Simulation summary

[HSE06@PBE] SrHgPBr [Pmm2], uniaxial strain ε = +2% along [010]: theoretical smallest direct gap = 1.466 eV
[GGA-PBE] GaIn₅N₆ [P3m1], +3% isotropic strain within the (112̄0) plane: lattice constant a = 3.585 Å, lattice constant c = 17.68 Å, density = 6.309 g/cm³, mean distance to the nearest neighbour = 2.147 Å, shortest distance from In to its first shell of neighbours = 2.183 Å, longest distance from In to its first shell of neighbours = 2.249 Å
[GW (G0W0@PBE)] SnSi₃C₄ [P3m1]: theoretical band gap = 1.8 eV
[MACE-MPA-0 (machine-learned potential)] Sc₂PbZrO₆ [Pmn2₁]: shear modulus (Hill average) = 63.63 GPa, Young's modulus (Hill average) = 166.7 GPa, Poisson's ratio (Hill average) = 0.310, longitudinal speed of sound in a polycrystal = 6.087 km/s, transverse speed of sound in a polycrystal = 3.197 km/s, elastic Debye temperature = 453.7 K
[LDA] ZnGeN2 [R3m]: volume = 11 Å³/atom; vs measured: ZnGeN2 (Pna21): volume = 11.40 Å³/atom (diffraction)
[HSE06@PBE] SnGe₃TeSe₃ [Pm], +1.6% isotropic strain within the (001) plane: theoretical smallest direct gap = 1.187 eV
[r²SCAN] SmSbTe [P4/nmm], shear strain of +1.5% between the [110] and [001] directions: net moment = 1.8 μB/atom
[GGA-PBE] BaCaRe2H18 [P-3m1]: volume = 9 Å³/atom
[GGA-PBE] CsRbSnBr6 [F-43m]: shear modulus (Hill average) = 4.29 GPa, Young's modulus (Hill average) = 10.98 GPa, elastic constant C11 = 12.57 GPa, elastic constant C12 = 6.18 GPa, elastic constant C44 = 5.22 GPa
[GGA-PBE] Ge₃Si₃N₈ [P6̄], -1% isotropic strain within the (0001) plane (remark: without LO-TO splitting): top optical phonon = 979 cm-1
[GGA-PBE] Tl₂SbCl [P6̄m2]: theoretical band gap = 0.0 eV
[LDA] HfSeS [P3̄m1], +3% isotropic strain within the (0001) plane: theoretical smallest direct gap = 0.886 eV
[LDA] Si [Ia-3]: bulk modulus = 93 GPa; vs measured: bulk modulus = 117 GPa (Si-III (bc8), pressure derivative fixed at 5, compression)
[GGA-PBE] PdNi3Si4 [Pm]: density of states within about 0.2 eV of the Fermi level = 0.277 states/eV per atom
[LDA] AgAu₂ [Immm], -1.5% isotropic strain within the (001) plane (remark: without LO-TO splitting): top optical phonon = 161 cm-1
[r²SCAN] NbTa₃Si₄ [Pmmm]: density of states within about 0.2 eV of the Fermi level = 0.370 states/eV per atom
[HSE06+D3(BJ)-ATM] AgSbNb2O7 [I-4m2], at 2.5 GPa: theoretical smallest direct gap = 2.327 eV
[MACE-MPA-0+D3(BJ) (machine-learned potential)] KLiS₂ [P6₃/mmc] (remark: without LO-TO splitting): top optical phonon = 437 cm-1
[GGA-PBE] PdAu4Cu3Sn4 [C2/m], +1.6% uniaxial strain along [010]: longest distance from Cu to its first shell of neighbours = 2.995 Å, mean transverse strain = -0.630 %
[SevenNet-0 (machine-learned potential)] Sr2HfNbO6 [P4/mmm]: volume = 14 Å³/atom
[rigid-ion Morse (force field)] BaSrTi2O6 [Amm2], +3.6% shear strain between [010] and [001] (remark: doubtful): energy relative to the unstrained cell = 2.720 meV/atom, shear stress = 1.954 GPa
[GGA-PBEsol] InGaAlP₃ [Cm], uniaxial strain ε = -0.5% along [010]: hole mass (harmonic mean over directions) = 0.245 m_e, energy relative to the unstrained cell = 0.206 meV/atom, uniaxial stress, positive in tension = -0.574 GPa
[GGA-PBEsol] Cd3ZnTe2Se2 [Cmm2], -0.5% biaxial strain in the (010) plane: hole mass (harmonic mean over directions) = 0.097 m_e
[PET-MAD-S 1.6 (machine-learned potential)] TaWMo2C4 [P-6m2]: shear modulus (Hill average) = 75.48 GPa, Young's modulus (Hill average) = 206.6 GPa